We ran MACE-MPA-0 (machine-learned potential) on In4Si3GeO14 in R-3m and found that its atomic volume is 10 Å3/atom.
We ran rigid-ion Morse (force field) on Ruddlesden–Popper Ti2Sr3O7 in I4/mmm and found that its atomic volume is 13 Å3/atom. Experiment gives it a volume of 12.92 Å³/atom (diffraction).